Crystal, Symmetry, System, Functional, Remark, Result, experiment
Sn₂MgCdO₆, R3, +1.2% biaxial strain parallel to (112̄0), r2SCAN+D3(BJ), -, conduction-band effective mass 0.24 mₑ, -
Pb₂NI, R3̄m, -, SevenNet-0 (machine-learned potential), without LO-TO splitting, highest Γ-point phonon frequency 255 cm-1, -
SnGeO₄, I4₁/a, -, DFT-PBE, -, volumetric mass density 6.533 g cm⁻³; average nearest-neighbor distance ⟨dNN⟩ 1.853 angstrom; unit-cell edge length a 4.866 angstrom; unit-cell edge length c 10.96 angstrom; average distance from the Sn site to its 8 nearest neighbors 2.234 angstrom, -
ZrYNO₂, Pmma, -, DFT (r2SCAN), -, average volume per atom 14 A^3/atom, -
4H-tin(IV) sulfide, -, -, HSEsol, -, calculated band gap Eg 1.9 eV, "band gap = 2.22 eV (4-layer polytype, optical absorption)"
SnPd₂Li, Fm3̄m, -, PET-OMat-S (machine-learned potential), -, Voigt–Reuss–Hill shear modulus 17.69 GPa; E_Hill 50.25 GPa; elastic tensor component C11 107.8 GPa; elastic tensor component C12 104.6 GPa; elastic tensor component C44 51.61 GPa; ν_VRH 0.421, -
Al₄InSb₅, R3m, -, DFT-PBEsol, -, average volume per atom 30 A^3/atom, -
cobalt aluminide (CoAl), R3̄m, +1% biaxial strain parallel to (0001), DFT (LDA), -, density of states N(E) averaged over approximately EF ± 0.2 eV 0.919 states/eV per atom; Fermi velocity averaged over the Fermi surface 2.542 10⁵ m/s; spin polarization near EF -39.48 %; largest atomic spin magnetic moment 1.256 μB, -
tungsten mononitride (WN), Fm3̄m, -, PET-OMat-S (machine-learned potential), -, average volume per atom 10 A^3/atom, WN (P-6m2): volume = 10.23 Å³/atom (diffraction)
Sr5Mn2InO10, I4/mmm, -, DFT (r2SCAN), -, largest atomic spin magnetic moment 3.290 μB, -
antiperovskite Lu3InN, Pm-3m, -, PET-OMat-S (machine-learned potential), -, average volume per atom 21 A^3/atom, volume = 20.39 Å³/atom (diffraction)
Cu₃CTe, Amm2, cell parameters taken from Cu₃CSe, DFT-PBE, -, average nearest-neighbor distance ⟨dNN⟩ 2.143 angstrom; average distance from the Te site to its 5 nearest neighbors 2.772 angstrom, -